DFT results

Within r²SCAN, NaBaHfBiO6 (P4/nmm) is found to have a density of 7.501 g/cm³, a mean distance to the nearest neighbour of 2.222 Å, a lattice constant a of 5.854 Å and a lattice constant c of 8.317 Å.

Within PBE, Mg<sub>2</sub>CdZn<sub>2</sub>O<sub>5</sub> (R3m, rhombohedral) (R3m configuration, 10% heteroatomic pairs) is found to have a density of 4.693 g/cm³, a mean distance to the nearest neighbour of 2.018 Å, a lattice constant a of 3.321 Å and a lattice constant c of 82.65 Å.

Within PBEsol, ScGaAl<sub>2</sub>N<sub>4</sub> (P3m1, trigonal) is found to have a density of 4.021 g/cm³, a mean distance to the nearest neighbour of 1.929 Å, a lattice constant a of 3.219 Å, a lattice constant c of 10.34 Å and a mean distance from the Sc site to its 4 nearest neighbours of 2.039 Å.

Within PBE, PbBi (P4/mmm) (-3% biaxial strain in the (110) plane) is found to have a density of 10.77 g/cm³.

Within rev-vdW-DF2, SnMgSe2 (P4mm) is found to have a density of 4.581 g/cm³, a mean distance to the nearest neighbour of 2.686 Å, a lattice constant a of 5.154 Å, a lattice constant c of 4.107 Å and a mean distance from the Se site to its 4 nearest neighbours of 2.770 Å.

Within PBE+D3(BJ), TiSSe (P-3m1, trigonal) is found to have a density of 4.585 g/cm³, a mean distance to the nearest neighbour of 2.476 Å, a lattice constant a of 3.413 Å, a lattice constant c of 11.41 Å and a mean distance from the Ti site to its 6 nearest neighbours of 2.476 Å.

Within PBEsol, Sc2MgTl (Fm-3m) is found to have a density of 6.038 g/cm³, a mean distance to the nearest neighbour of 3.053 Å, a lattice constant a of 7.051 Å and a mean distance from the Sc site to its 8 nearest neighbours of 3.053 Å.

HfZrSiGeO<sub>8</sub> (Imm2, orthorhombic) was studied in PBEsol, where its density equals 6.507 g/cm³, its mean distance to the nearest neighbour equals 1.871 Å, its lattice constant a equals 6.435 Å, its lattice constant b equals 6.574 Å, its lattice constant c equals 6.013 Å and its mean distance from the Zr site to its 6 nearest neighbours equals 2.071 Å.

Within PBEsol, rock-salt ScN (Fm-3m) is found to have a density of 4.377 g/cm³ and a lattice constant a of 4.473 Å. As measured, it has a density of 4.21 g/cm³ (cubic, theoretical density) and a = 4.44 Å (diffraction).

Within r²SCAN, BaSr<sub>2</sub>Hf<sub>3</sub>O<sub>9</sub> (P-3m1, trigonal) is found to have a density of 7.822 g/cm³, a mean distance to the nearest neighbour of 2.225 Å, a lattice constant a of 5.835 Å, a lattice constant c of 7.143 Å and a mean distance from the Hf site to its 6 nearest neighbours of 2.063 Å.

Within PBEsol, HfMoS5 (I4mm) is found to have a density of 3.031 g/cm³, a mean distance to the nearest neighbour of 2.273 Å, a lattice constant a of 6.401 Å, a lattice constant c of 11.63 Å and a mean distance from the S site to its 2 nearest neighbours of 2.335 Å.

Within PBE, In<sub>5</sub>Sn<sub>7</sub> (I4mm, tetragonal) is found to have a density of 6.266 g/cm³, a mean distance to the nearest neighbour of 3.113 Å, a lattice constant a of 8.786 Å, a lattice constant c of 9.648 Å and a mean distance from the In site to its first shell of neighbours of 3.376 Å.

Within PBE, In3GaNAs3 (R3m) is found to have a density of 5.395 g/cm³, a mean distance to the nearest neighbour of 2.463 Å, a lattice constant a of 4.130 Å, a lattice constant c of 40.81 Å and a mean distance from the N site to its 4 nearest neighbours of 2.363 Å.

Within PBEsol, rhombohedral Sb is found to have a density of 6.769 g/cm³, a mean distance to the nearest neighbour of 2.931 Å, a lattice constant a of 4.327 Å, a lattice constant c of 11.05 Å and a shortest distance from Sb to another atom of 2.931 Å. When it is measured, the density is 6.68 g/cm³ (α) and a = 4.308 Å (rhombohedral, hexagonal axes).

Sr<sub>2</sub>InNbO<sub>6</sub> (Amm2, orthorhombic) was studied in PBE, where its density equals 5.517 g/cm³, its mean distance to the nearest neighbour equals 2.097 Å, its lattice constant a equals 8.237 Å, its lattice constant b equals 5.875 Å, its lattice constant c equals 5.958 Å and its mean distance from the Sr site to its 3 nearest neighbours equals 2.657 Å.

MnFe2CoPd8 (Pmm2) was studied in PBE, where its density equals 10.31 g/cm³, its mean distance to the nearest neighbour equals 2.692 Å, its lattice constant a equals 3.855 Å, its lattice constant b equals 3.870 Å, its lattice constant c equals 11.63 Å and its mean distance from the Pd site to its 12 nearest neighbours equals 2.739 Å.

Within PBE, Li<sub>2</sub>SrTa<sub>2</sub>Se<sub>7</sub> (I4/mmm, tetragonal) is found to have a density of 5.909 g/cm³, a mean distance to the nearest neighbour of 2.626 Å, a lattice constant a of 5.153 Å, a lattice constant c of 21.50 Å and a mean distance from the Se site to its first shell of neighbours of 2.580 Å.

Within r²SCAN, rutile SnO<sub>2</sub> (P4<sub>2</sub>/mnm, tetragonal) is found to have a density of 6.868 g/cm³, a mean distance to the nearest neighbour of 2.062 Å, a lattice constant a of 4.766 Å, a lattice constant c of 3.208 Å and a mean distance from the Sn site to its 6 nearest neighbours of 2.067 Å. Measurements on it find a density of 6950 kg/m³ (tetragonal, 293 K) and a = 4.737, c = 3.185 Å (tetragonal).

Within PBE+D3(BJ), VWS4 (P-6m2) is found to have a density of 5.937 g/cm³, a mean distance to the nearest neighbour of 2.373 Å, a lattice constant a of 3.146 Å, a lattice constant c of 11.84 Å and a mean distance from the V site to its 6 nearest neighbours of 2.342 Å.

Within PBEsol, ordered PbTe<sub>0.5</sub>S<sub>0.5</sub> (P-4m2, tetragonal) is found to have a density of 5.978 g/cm³, a mean distance to the nearest neighbour of 2.896 Å, a lattice constant a of 4.922 Å, a lattice constant c of 6.582 Å and a mean distance from the Pb site to its 4 nearest neighbours of 2.968 Å.

Within PBE+D3(BJ), HgGaSSe (P3m1, trigonal) is found to have a density of 5.952 g/cm³, a mean distance to the nearest neighbour of 2.496 Å, a lattice constant a of 4.101 Å, a lattice constant c of 14.61 Å and a mean distance from the Hg site to its first shell of neighbours of 2.563 Å.

Within PBE, TaC (P3m1, trigonal) is found to have a density of 11.38 g/cm³, a mean distance to the nearest neighbour of 2.086 Å, a lattice constant a of 3.469 Å, a lattice constant c of 13.51 Å and a mean distance from the Ta site to its 4 nearest neighbours of 2.093 Å. In experiments on TaC (cubic, Fm-3m), the density is 14.5 g/cm³ (293 K).

LaPb<sub>2</sub>TaO<sub>6</sub> (Pmm2, orthorhombic) was studied in PBEsol, where its density equals 8.039 g/cm³, its mean distance to the nearest neighbour equals 2.080 Å, its lattice constant a equals 3.951 Å, its lattice constant b equals 7.963 Å, its lattice constant c equals 5.451 Å and its mean distance from the La site to its 6 nearest neighbours equals 2.463 Å.

Within PBEsol, Li<sub>5</sub>PO (F-43m, cubic) is found to have a density of 1.352 g/cm³, a mean distance to the nearest neighbour of 2.049 Å, a lattice constant a of 7.376 Å and a mean distance from the P site to its 16 nearest neighbours of 3.086 Å.

Within PBE, cubic Laves phase NbCo<sub>2</sub> ((001) biaxial strain, ε = +1%) is found to have a density of 9.137 g/cm³, a mean distance to the nearest neighbour of 2.507 Å, a shortest distance from Nb to its first shell of neighbours of 2.769 Å, a longest distance from Nb to its first shell of neighbours of 2.920 Å and a strain normal to the (001) plane of -0.930 %.

Within PBEsol, CdAg<sub>2</sub>Sn (Fm-3m, cubic) is found to have a density of 9.460 g/cm³, a mean distance to the nearest neighbour of 2.942 Å, a lattice constant a of 6.795 Å and a mean distance from the Cd site to its 8 nearest neighbours of 2.942 Å.

Pd<sub>4</sub>B<sub>3</sub> (C2/c, monoclinic) was studied in PBEsol, where its density equals 9.884 g/cm³, its mean distance to the nearest neighbour equals 2.144 Å, its lattice constant a equals 6.736 Å, its lattice constant b equals 5.412 Å, its lattice constant c equals 8.574 Å and its β of the conventional cell equals 99.96 °.

Within PBE, In4BrSe2S (Cm) is found to have a density of 5.066 g/cm³, a mean distance to the nearest neighbour of 2.792 Å, a lattice constant a of 11.57 Å, a lattice constant b of 6.960 Å, a lattice constant c of 8.263 Å and a β of the conventional cell of 134.1 °.

Within PBE, Sc<sub>2</sub>YN<sub>3</sub> (C2/m, monoclinic) is found to have a density of 4.832 g/cm³, a mean distance to the nearest neighbour of 2.278 Å, a lattice constant a of 17.10 Å, a lattice constant b of 3.294 Å, a lattice constant c of 5.719 Å and a β of the conventional cell of 109.5 °.

Within r²SCAN, TlAsF6 (R-3) is found to have a density of 5.388 g/cm³, a mean distance to the nearest neighbour of 1.896 Å, a lattice constant a of 7.471 Å, a lattice constant c of 7.524 Å and a mean distance from the Tl site to its 12 nearest neighbours of 3.031 Å. In the lab, it shows a = 7.508, c = 7.674 Å (single crystal, 200 K, single-crystal X-ray diffraction).

GeZnO<sub>2</sub> (Pmn2<sub>1</sub>, orthorhombic) was studied in PBE, where its density equals 5.149 g/cm³, its mean distance to the nearest neighbour equals 1.922 Å, its lattice constant a equals 3.236 Å, its lattice constant b equals 7.586 Å, its lattice constant c equals 4.467 Å and its mean distance from the Ge site to its 4 nearest neighbours equals 2.167 Å.

Within r²SCAN+D3(BJ), Al<sub>3</sub>B<sub>5</sub>Sb<sub>8</sub> (P3m1, trigonal) is found to have a density of 5.474 g/cm³, a mean distance to the nearest neighbour of 2.257 Å, a lattice constant a of 3.720 Å, a lattice constant c of 28.07 Å and a mean distance from the Sb site to its first shell of neighbours of 2.486 Å.